Calculated properties

Calculations on the (0001) 4H-elemental silver surface (7.2 Å film) with PBE yield a WF of 4.45 eV. Experimentally, Ag (phase not stated) has a work function of 4.26 eV (relatively uncertain, photoemission). Calculations on the (11-20) Zn4AuY surface (No. 191) (6.6 Å film) with PBE yield an average nearest-neighbor distance of 2.727 Å, a slab thickness between the outermost nuclei of 4.670 Å and a shortest interatomic distance of 2.605 Å. Calculations on zinc-blende InP (F-43m) with PBE yield a calculated widest band gap in the vicinity of the Fermi level of 0.441 eV and a calculated energy separation between the highest filled and lowest empty states of 0.441 eV. Experimentally, it has a band gap of 1.35 eV (cubic (-43m)). With PBE+D3(BJ), we obtain for substitutional chlorine on the selenium site (ClSe) (next to 3 In) in ordered In0.75Ga0.25Se0.5S0.5 (No. 160) (1 in 8) a substitution energy of 0.27 eV. Calculations on the (010) surface of M'-YTaO4 (P2/c) (5.5 Å film) with SevenNet-l3i5+D3(BJ) (machine-learned potential) yield a surface energy γ of 0.85 J m-2. With PBEsol+D3, we obtain for a freestanding sheet of tetragonal stannous oxide (2 layers) an E_vac − E_VBM of 4.44 eV. Experimentally, SnO (P4/nmm) has an ionisation energy of 4.65 eV (film, p-type, measured in air, photoelectron spectroscopy in air). Calculations on the (100) orthorhombic magnesium germanium nitride surface (5.6 Å film) with PBE yield an average nearest-neighbor distance of 1.838 Å, a slab thickness between the outermost nuclei of 3.797 Å and a shortest interatomic distance of 1.777 Å. Calculations on a neutral nitrogen-site vacancy (VN) (site 6 of 6) in NbTa5N6 (No. 6) (24-atom cell, from the pure elements) with rev-vdW-DF2 (remark: doubtful: it includes the strain energy of another functional's geometry) yield a formation energy E_f of 3.80 eV. Calculations on a neutral Te vacancy (next to 2 Mo and 1 Re) in MoReS2Te2 (Imm2) (24-atom cell, from the pure elements) with r2SCAN yield a formation energy E_f of 1.76 eV. Calculations on Lu2SeS (P4/mmm) with PBE yield a N(E) within ~0.4 eV of EF of 0.428 states/eV per atom and a ΔE_mix vs. Fm-3m LuS and Fm-3m LuSe of 28.18 meV/atom. With r2SCAN, we obtain for Ga substituting for Si in Pd2SiGe (Pmc21) (1 in 8) a N(E) within ~0.4 eV of EF of 0.245 states/eV per atom. With PBE, we obtain for a neutral carbon-site vacancy (VC) (site 2 of 3) in Hf3TiC3N (No. 160) (32-atom cell, from the pure elements) a formation energy E_f of 1.46 eV. With PBE+D3(BJ), we obtain for the (001) surface of stishovite (SiO2) (P42/mnm) (5.4 Å film) a calculated band gap of 4.19 eV. When bulk SiO2 (P42/mnm) is measured, the optical gap is 8.75 eV (single crystal, 290 K, optical absorption threshold). Calculations on a freestanding sheet of molybdenum(IV) selenide (under -1% of biaxial strain in its plane) with PBE yield an electron affinity (EA) of 3.72 eV. With PBE, we obtain for the (010) ordered W0.5Mo0.5Ge0.5Si1.5 surface (No. 38) (9.2 Å film) a surface energy γ of 2.04 J m-2. With PBE, we obtain for the (100) ordered PbSe0.8Te0.2 surface (No. 12) (6.3 Å film) an electron affinity (EA) of 3.97 eV.